{"compound": "Ni5HfO4(BO3)2", "space_group": "Pnma", "method": "r2SCAN+U", "mean atoms-in-molecules (AIM) charge on Ni [e]": 1.34, "mean atoms-in-molecules (AIM) charge on Hf [e]": 2.71, "mean atoms-in-molecules (AIM) charge on B [e]": 2.41, "mean atoms-in-molecules (AIM) charge on O [e]": -1.42}
{"compound": "C12H12N10O10S2Zn", "space_group": "P-1", "method": "r2SCAN+rVV10", "bulk elastic modulus [GPa]": 18}
{"compound": "RbIBrF", "space_group": "R3m", "method": "r2SCAN+rVV10 shifted to the HSE06 gap", "photon energy at which the direct absorption coefficient reaches 1 μm⁻¹ [eV]": 3.71, "computed absorption threshold measured from the band-gap energy [eV]": 0.77, "photon energy at which the direct absorption coefficient reaches 10 μm⁻¹ [eV]": 5.12, "589 nm absorption coefficient due to k-conserving transitions [per μm]": 0.00, "maximum theoretical PV efficiency for a 0.5-micrometer-thick absorber (direct absorption only) [%]": 2.1}
{"compound": "Ni2Ti4Zr", "space_group": "Cmmm", "method": "r2SCAN meta-GGA", "wavelength of the reflectance dip [nm]": 400, "reflectivity at the bottom of the spectral dip [%]": 49}
{"compound": "Al3Au4Mg", "space_group": "I4/mmm", "method": "r2SCAN meta-GGA", "avg. Bader vol. (Mg) [Å³]": 5.4, "avg. Bader vol. (Au) [Å³]": 25.7, "avg. Bader vol. (Al) [Å³]": 7.6}
{"compound": "In5AuTe8", "space_group": "C2", "method": "HSE06 hybrid DFT", "computed E_g [eV]": 0.71, "measured": "In5AuTe8 (alloy, P-42c): band gap 0.77 eV (UV-vis absorption)"}
{"compound": "Ca4MgF10", "space_group": "I4/m", "method": "r2SCAN meta-GGA", "electron band mass [mₑ]": 0.58}
{"compound": "SbP2O6F2", "space_group": "P-3", "system": "Sb-121 Mossbauer data", "method": "r2SCAN+rVV10", "antimony isomer shift referenced to InSb [mm/s]": -3.52, "Sb quadrupole coupling constant [mm/s]": -0.14, "electric field gradient V_zz at Sb [×10²¹ V/m²]": 0.31, "asymmetry parameter of the electric field gradient at Sb": 0.00}
{"compound": "USCl3", "space_group": "Imma", "method": "r2SCAN+rVV10", "minimum U–Cl interatomic distance [Å]": 2.49, "minimum U–S interatomic distance [Å]": 2.55}
{"compound": "Co2NbTi3", "space_group": "P4/mmm", "method": "r2SCAN meta-GGA", "minimum Ti–Co interatomic distance [Å]": 2.58, "minimum Ti–Nb interatomic distance [Å]": 2.90}
{"compound": "La5As4S", "space_group": "Immm", "method": "r2SCAN+rVV10", "electric field gradient V_zz at S [×10²¹ V/m²]": 0.54, "asymmetry parameter of the electric field gradient at S": 0.88, "absolute value of the nuclear quadrupole coupling constant of sulfur [MHz]": 0.907, "frequency of the uppermost S NQR line [MHz]": 0.508}
{"compound": "ZrTi4N6", "space_group": "Cmcm", "method": "r2SCAN meta-GGA", "R(450 nm) [%]": 34, "R(550 nm) [%]": 28, "R(633 nm) [%]": 20, "R(650 nm) [%]": 18}